Computed values

1. tetragonal Ag₂HgGeS₄ (No. 121): PBEsol+D3(BJ) (remark: doubtful: it includes the strain energy of another functional's geometry) formation energy from the elements -0.27 eV/atom
2. tetragonal GeC₂Si₅ (No. 82): DFT-PBEsol Γ-point frequency of the computational cell's topmost phonon branch 707.7 cm⁻¹, formation energy referenced to the I4̄2m phases of Ge₃Si₅ and C₃Si₅ 37.20 meV atom⁻¹
3. monoclinic Pd₃CuAg₂O₆ (No. 10): SevenNet-0 (machine-learned potential) bulk modulus 124 GPa
4. trigonal Cd₃ZnS₃Se (No. 156): DFT-PBEsol V/N 24.1 Å^3/atom
5. trigonal CoBi₂O₆ (No. 162): PET-OMat-S (machine-learned potential) bulk modulus 100 GPa
6. rhombohedral MgLa₂HfO₆ (No. 146): hybrid DFT (HSE06) calculated direct gap E_g,dir 6.468 eV
7. monoclinic CaGe₄O₉ (No. 5), biaxial ε_∥ = +0.5%, (010) plane: DFT (r2SCAN) maximum distance from Ca to its first-shell neighbors 2.581 Å, ε_⊥ (normal to the (010) plane) -0.469 %
8. trigonal SiGe (No. 156): PET-OMAD-S (machine-learned potential) (remark: without LO-TO splitting) highest phonon wavenumber at q = 0 (without LO–TO splitting) 402 cm⁻¹ [measured: Si0.5Ge0.5 (diamond-type random alloy, Fd-3m): highest zone-centre phonon = 490 cm⁻¹ (film, 300 K, Raman scattering)]
9. rhombohedral Pb₄CdSTe₄ (No. 166), +3% uniaxial deformation along [11̄00], cell otherwise fixed: r2SCAN0+SOC calculated bandgap energy 1.14 eV
10. orthorhombic Co₃Sn₂Ge₂ (No. 71): r2SCAN+rVV10 net magnetic moment μ 0.25 μ_B/atom
11. AuMg4 (I4/mmm): DFT-PBEsol (remark: without LO-TO splitting) highest phonon wavenumber at q = 0 (without LO–TO splitting) 285 cm⁻¹
12. tetragonal TiZnAl₂ (No. 139): DFT-PBEsol bulk modulus 109 GPa
13. rhombohedral Cs₂SeN₂ (No. 166): DFT-PBEsol calculated direct gap E_g,dir 1.291 eV
14. Mo3SnS7Se (P3m1): DFT (r2SCAN) (remark: doubtful: it includes the strain energy of another functional's geometry) formation energy from the elements -0.69 eV/atom
15. tetragonal MgCd₂HgS₄ (No. 121): PET-OMat-S (machine-learned potential) shear modulus (VRH average) 17.76 GPa, Young's modulus (Voigt–Reuss–Hill average) 47.89 GPa, C11 65.91 GPa, C12 46.01 GPa, C13 45.98 GPa, C33 66.80 GPa
16. cubic RbKCl₂ (No. 225): hybrid DFT (HSE06) (remark: without LO-TO splitting) highest phonon wavenumber at q = 0 (without LO–TO splitting) 127 cm⁻¹
17. Ag3CuNi2Sn2 (Amm2): DFT-PBEsol formation energy from the elements 0.04 eV/atom
18. Cr3Cu2 (I4/mmm), at 4 GPa: DFT (r2SCAN) (remark: doubtful) near-Fermi-level density of states (DOS, window half-width ≈ 0.2 eV) 0.434 states/eV per atom, spin polarization around the Fermi energy 25.04 %, maximum site-projected spin moment 2.865 μB
19. Cu3MoN4 (Pmn21): HISS V/N 11.2 Å^3/atom
20. Cs3RbTe2 (P-4m2): DFT-PBEsol bulk modulus 12 GPa
21. tetragonal TiRhPtAl (No. 119), cell parameters taken from TiCoPtAl: DFT (r2SCAN) wavenumber of the lowest-lying optical phonon at the Brillouin zone centre (negative if imaginary) 115.8 cm⁻¹
22. RbVI6 (C2/m): DFT (r2SCAN) (remark: doubtful: it relaxed to a cell whose proportions differ from the given one's by over 8%) near-Fermi-level density of states (DOS, window half-width ≈ 0.2 eV) 0.422 states/eV per atom, spin polarization around the Fermi energy 30.53 %, maximum site-projected spin moment 2.290 μB
23. rhombohedral BaSrTe₂ (No. 160): MGGAC hole effective mass (harmonic mean over directions) 0.484 m_e
24. LiAg2NbSeS3 (Cm): DFT (r2SCAN) hole effective mass (harmonic mean over directions) 0.812 m_e, Γ-point frequency of the computational cell's topmost phonon branch 438.8 cm⁻¹, formation energy referenced to the P4̄2m phases of LiAg₂NbSe₄ and LiAg₂NbS₄ -1.971 meV atom⁻¹